DFT results

r²SCANh run on layered LiCoO2 in R-3m finished: computed E_g (direct) = 3.240 eV
DFT-PBE run on YNbO4 in P-4m2 finished: computed E_g (direct) = 2.061 eV [measured: YNbO4 (C2/c): optical gap 4.4 eV (at an unstated temperature, from Tauc plots of transmittance, on a single crystal)]
HSE06@PBE run on Na2Ba2H3F3 in P-4m2, under 6 GPa pressure finished: computed E_g (direct) = 4.882 eV
DFT-PBEsol run on 4H-SiC in P6_3mc, biaxially strained by -3.6% in the (0001) plane, cell otherwise fixed finished: computed E_g (direct) = 3.084 eV [measured: unstrained SiC (3C, F-43m): smallest direct gap 6.0 eV (298 K)]
AM05 run on BaCaW2O8 in I-4 finished: computed E_g (direct) = 4.327 eV
DFT-PBE run on monoclinic AlNbO4, +0.5% uniaxial deformation along [001] finished: computed E_g (direct) = 3.840 eV
DFT-HSE06 run on HfZrO4 in R-3m finished: computed E_g (direct) = 5.212 eV
DFT-PBE run on Y6AlN7 in C2/m finished: computed E_g (direct) = 0.824 eV
DFT-HSE06 run on MgScYO4 in Aem2 finished: computed E_g (direct) = 5.261 eV
DFT-HSE06 run on In2Ga3AlAs6 in Cm, +1% (001) biaxial strain finished: computed E_g (direct) = 0.921 eV
rSCAN run on wolframite-type ScNbO4 in P2/c, +1% biaxial strain in the (001) plane finished: computed E_g (direct) = 3.780 eV [measured: unstrained ScNbO4 (monoclinic wolframite-type, P2/c): band gap 4.8 eV (powder, UV-vis diffuse reflectance)]
revTPSS run on Na2GeO3 in Cmc2_1 finished: computed E_g (direct) = 3.608 eV
HSE06@PBE run on Mo2S3Se, sheet, -1.2% biaxial strain in its plane finished: computed E_g (direct) = 2.207 eV
mBJ run on In2Al8P5Sb5 in Cm, uniaxial ε_[010] = +4.5%, ε_⊥ = 0 finished: computed E_g (direct) = 1.238 eV
DFT (LDA) run on ordered WS1.25Se0.75 in Pm, Pm site ordering, fraction of unlike pairs = 25% finished: computed E_g (direct) = 1.232 eV
rev-vdW-DF2 run on InGa7Se4S4 in Cm, +2% uniaxial deformation along [010] finished: computed E_g (direct) = 0.751 eV
GW (G0W0@PBE) run on ordered Mg0.5Zn0.5O in P4/mmm, -0.8% uniaxial deformation along [110] finished: computed E_g (direct) = 4.051 eV [measured: Mg0.5Zn0.5O (alloy, P63mc): band gap 4.5 eV (film)]
HSE06@PBE run on B1 NaCl finished: computed E_g (direct) = 6.494 eV [measured: band gap 8.5 eV]
WC run on ordered SrS0.5Te0.5 in R-3m finished: computed E_g (direct) = 2.140 eV
HSE06@PBE run on LaLi2InO4 in C2/m, at 10 GPa finished: computed E_g (direct) = 4.594 eV
WC run on SnBiSbSe4, sheet finished: computed E_g (direct) = 0.835 eV
HSE06@PBE run on ZrGe3O8 in C222, -0.5% (001) biaxial strain finished: computed E_g (direct) = 3.983 eV
DFT-PBEsol run on ordered PbS0.75Se0.25 in Pmmm, -2.4% (001) biaxial strain (remark: doubtful: the gap is so narrow that the bands may be crossed or inverted) finished: computed E_g (direct) = 0.141 eV
DFT-HSE06 run on AlPN2, isolated sheet, isotropic in-plane strain of +1.6% finished: computed E_g (direct) = 2.963 eV
r²SCAN+D3(BJ) run on SnMgO2 in P4mm finished: computed E_g (direct) = 2.514 eV
GLLB-SC run on InGaAl2N4 in Pm, -0.75% uniaxial deformation along [100] finished: computed E_g (direct) = 3.047 eV
DFT-r2SCAN run on willemite-II Si3N4, under 20 GPa pressure finished: computed E_g (direct) = 5.070 eV [measured: Si3N4 (cubic spinel, Fd-3m) at ambient pressure: band gap 4.8 eV (powder, soft X-ray absorption and emission spectroscopy)]
DFT-HSE06 run on cubic perovskite KCdF3 finished: computed E_g (direct) = 6.686 eV
HSE06@PBE run on ordered Si0.5Sn0.5 in R-3m finished: computed E_g (direct) = 0.946 eV
DFT-PBE run on Cd5ZnS5Se in P3m1 finished: computed E_g (direct) = 0.720 eV
vdW-DF-cx run on Pb5Se3Te2 in C2/m, -2.4% biaxial strain in the (0001) plane (remark: doubtful: the gap is so narrow that the bands may be crossed or inverted) finished: computed E_g (direct) = 0.428 eV
GFN1-xTB (tight binding) run on WMoS3Se in P3m1, -3.6% uniaxial deformation along [0001] finished: computed E_g (direct) = 1.197 eV